Benchmark for LaPt2Si2 (P4/nmm)

### Band gap
| source | value | notes |
|---|---|---|
| GGA-PBE | 0.00 eV | calculated |
| WC | 0.00 eV | calculated |
| r²SCAN | 0.00 eV | calculated |
| optB88-vdW+U | 0.00 eV | calculated |
| GGA-PBEsol | 0.00 eV | calculated |
| r2SCAN+SOC | 0.00 eV | calculated |
| r2SCAN+rVV10 | 0.00 eV | calculated |
| expt. | 0 eV | a metal, no gap |

### Lattice constant c
| source | value | notes |
|---|---|---|
| r²SCAN | 9.892 Å | calculated |
| GGA-PBE | 9.895 Å | calculated |
| GGA-PBEsol | 9.832 Å | calculated |
| expt. | 9.836 Å | polycrystal, 295 K, powder X-ray diffraction |
| expt. | 9.827 Å | CaBe2Ge2-type tetragonal, powder X-ray diffraction |

### Lattice constant a
| source | value | notes |
|---|---|---|
| GGA-PBE | 4.323 Å | calculated |
| GGA-PBEsol | 4.266 Å | calculated |
| r²SCAN | 4.299 Å | calculated |
| expt. | 4.291 Å | polycrystal, 295 K, powder X-ray diffraction |
| expt. | 4.282 Å | CaBe2Ge2-type tetragonal, powder X-ray diffraction |